DFT-PBEsol predicts that C₂SiW (space group #186) (pressurized to 5 GPa) has a unit-cell edge length a of 3.058 Å, a c lattice constant of 11.15 Å, a mass density of 8.679 g cm⁻³ and an average nearest-neighbor distance ⟨dNN⟩ of 1.916 Å.

SevenNet-0 (machine-learned potential) gives Heusler Co2FeIn (space group Fm-3m) an isotropic aggregate VP of 5.314 km/s, a polycrystalline shear wave velocity of 2.187 km/s and a Debye temperature from elastic constants of 311.2 K.

DFT (LDA) predicts that Al₂Mo (space group #123) (biaxially strained by -1.5% in the (001) plane) has an electronic density of states near the Fermi level (within about 0.2 eV) of 0.504 states/eV per atom and a Fermi-surface average of vF of 4.420 10⁵ m/s.

MACE-MPA-0 (machine-learned potential) gives C₂ErNb (space group #166) a volume of 13.1 Å^3/atom.

DFT (r2SCAN) gives In2AlP2As (space group P3m1) (remark: doubtful) an ε(0) of 12.0.

DFT-PBEsol gives AlGa₃O₆ (space group #146) (uniaxial strain ∥ [0001]: -0.75%) a volume of 9.4 Å^3/atom.

MS2 gives a 2D slab of Br₃Ti (biaxial in-plane strain ε = -1.5%) (remark: doubtful: the run may have ended in a false, metastable or unconverged electronic or spin state) a maximum spin magnetic moment on a single atom of 0.872 μB.

DFT-PBEsol gives Mg₅S₄Te (space group #160) a theoretical energy gap of 1.08 eV.

optB86b-vdW predicts that NbW (space group #65) has a volume of 16.7 Å^3/atom.

DFT-PBEsol predicts that Br₂CsISn perovskite (space group #123) (uniaxial strain ∥ [110]: +2%) (remark: doubtful: the gap is so narrow that the bands may be crossed or inverted) has a theoretical smallest direct gap of 0.134 eV. When unstrained Br2CsISn (alloy, Pm-3m) is measured, the band gap is 1.62 eV (diffuse reflectance).

PBE+D3(BJ) gives MoNbS₂Se₂ (space group #156) (biaxially strained by +1.6% in the (0001) plane) a volume of 19.7 Å^3/atom.

DFT-PBE predicts that Hf2V2Si3Ge (space group Pm) (+0.8% biaxial strain in the (001) plane) has an electronic density of states near the Fermi level (within about 0.2 eV) of 0.592 states/eV per atom, an E_strain of 1.508 meV per atom and an average in-plane normal stress (+ tensile, − compressive) of 1.834 GPa.